BiSbSTeSe in Cm, #8; rVV10; formation energy per atom: -0.31 eV/atom
InS in R-3m, #166, +3% [11-20]/[0001] shear strain; SevenNet-0+D3(BJ) (machine-learned potential); min. optical phonon freq. at Γ (imag. as negative): 35.26 cm-1
Si3Ni2 in I4/mmm, #139; DFT (PBEsol); volume: 11.9 A^3/atom
Lu3AgO6 in P2/m, #10; DFT (PBEsol); min. optical phonon freq. at Γ (imag. as negative): -151.1 cm-1
SnTe in Pnma, #62, at p = 4 GPa; rVV10; volume: 30.2 A^3/atom; vs experiment: SnTe (Fm-3m) at ambient pressure: volume = 31.45 Å³/atom (diffraction)
NbIr5 in Cmmm, #65; DFT (PBEsol); D(E) averaged from about 0.2 eV below to about 0.2 eV above EF: 0.613 states/eV per atom; arithmetic mean of the Voigt and Reuss shear moduli: 216.9 GPa; modulus of elasticity (Hill average): 540.2 GPa; Poisson's ratio (Voigt–Reuss–Hill average): 0.245; longitudinal sound speed in the polycrystalline material: 5.644 km s⁻¹; vt (polycrystal): 3.280 km s⁻¹
ordered Si0.5Ge0.5 in Pmma, #51, ε_biax = +1.5% in the (010) plane; PBEsol on HSE06 bands + SOC (remark: doubtful); electron mobility (directional average, 300 K): 16460 cm² V⁻¹ s⁻¹; electron mobility μn (avg. in strained plane, T = 300 K): 21100 cm² V⁻¹ s⁻¹; electron mobility μe normal to the strain plane at 300 K: 7164 cm² V⁻¹ s⁻¹; direction-averaged hole drift mobility at 300 K: 3188 cm² V⁻¹ s⁻¹; average μh in the strain plane at 300 K: 1417 cm² V⁻¹ s⁻¹; hole mobility perpendicular to the strained plane at 300 K: 6730 cm² V⁻¹ s⁻¹
TaCrMn in Imma, #74; DFT (r2SCAN); magnetic moment: 0.51 μB/atom
Hf3ZrN4Se2 in Cm; DFT (PBEsol); static εr: 24.5
MgTiRhGa in F-43m, #216; PET-OMAD-S (machine-learned potential); bulk modulus: 133 GPa
AgPtCu4 in F-43m; MS1; formation energy per atom: 0.03 eV/atom
Be2CuInTe4 in I-42m, #121; GAM (remark: doubtful: it includes the strain energy of another functional's geometry); formation energy per atom: 0.06 eV/atom
CuAlF6 in R-3, #148; HISS; volume: 11.0 A^3/atom
ordered In0.25Al0.75Sb in P-43m, #215, at p = 3 GPa; mBJ; calculated smallest valence-to-conduction band gap at the same k-point: 1.373 eV
VNi5 in C2/m, #12; PET-OMat-S (machine-learned potential); min. optical phonon freq. at Γ (imag. as negative): 172.2 cm-1
Zr2AlO in P6_3/mmc, #194; hybrid DFT (HSE06) (remark: doubtful: it includes the strain energy of another functional's geometry); formation energy per atom: -1.48 eV/atom